CoMn3N (space group Pm-3m, no. 221) | r²SCAN | formation energy -0.29 eV/atom
CuFHO (space group Cc, no. 9) | r²SCAN | formation energy -1.25 eV/atom
Fe2NiO4 (space group P-1, no. 2) | r²SCAN+U | formation energy -1.55 eV/atom; vs experiment: Fe2NiO4 (alloy, Fd-3m): formation enthalpy -1071 kJ/mol (298.15 K, assessed experimental thermochemistry)
NaO3Os (space group P-1, no. 2) | r²SCAN | formation energy -1.40 eV/atom
BCo (space group Cmcm, no. 63) | r²SCAN | formation energy -0.27 eV/atom
orthorhombic CuLa2O4 | r²SCAN+rVV10 | formation energy -2.91 eV/atom
CuMn3Ge4O12 (space group Immm) | r²SCAN | formation energy -1.63 eV/atom
Co2CuO3 (space group P-3m1, no. 164) | r²SCAN+U | formation energy -1.00 eV/atom